Er1 Pd1 Sb1 (F-43m, #216) / PET-OMat-S (machine-learned potential) / atomic volume 23.5 A^3/atom
Au2 Ca4 S1 (P2_1/m, #11) / MACE-MPA-0 (machine-learned potential) / atomic volume 29.3 A^3/atom
C5H3I2N (Fmm2, #42) / rVV10 / atomic volume 15.8 A^3/atom [experiment: volume = 16.30 Å³/atom (148 K, diffraction)]
ordered In0.25Al0.75As0.5P0.5 (P3m1, #156), -1.5% uniaxial strain parallel to [11-20] / GFN1-xTB (tight binding) / atomic volume 22.5 A^3/atom
Cr1 Hf2 N1 (P6_3/mmc, #194) / PET-OMat-S (machine-learned potential) (remark: not the ground state) / atomic volume 15.4 A^3/atom
ordered Hf1.5Ti0.5CSe (P-3m1, #164) / GGA-PBEsol / atomic volume 14.8 A^3/atom
Ca1 Ir1 Mg2 (Cmcm, #63) / r²SCAN / atomic volume 22.0 A^3/atom
Eu1 O6 Sr1 Ti2 (I-42m, #121), at 4 GPa / mBEEF / atomic volume 11.7 A^3/atom
C16H24Cl2N2O4 (P-1, #2), biaxial ε_∥ = -1%, (001) plane / r²SCAN+D3(BJ)-ATM / atomic volume 8.5 A^3/atom [experiment: unstrained C16H24Cl2N2O4 (P-1): volume = 8.71 Å³/atom (100 K, diffraction)]
Hf1 N4 Ru2 V1 (P3m1, #156) / GGA-PBEsol / atomic volume 10.0 A^3/atom
C1 In2 N1 Sc6 (P4/mmm, #123) / r²SCAN / atomic volume 18.3 A^3/atom
Al5 Cu3 Ir1 Ni1 (P4mm, #99) / MACE-MPA-0 (machine-learned potential) / atomic volume 13.0 A^3/atom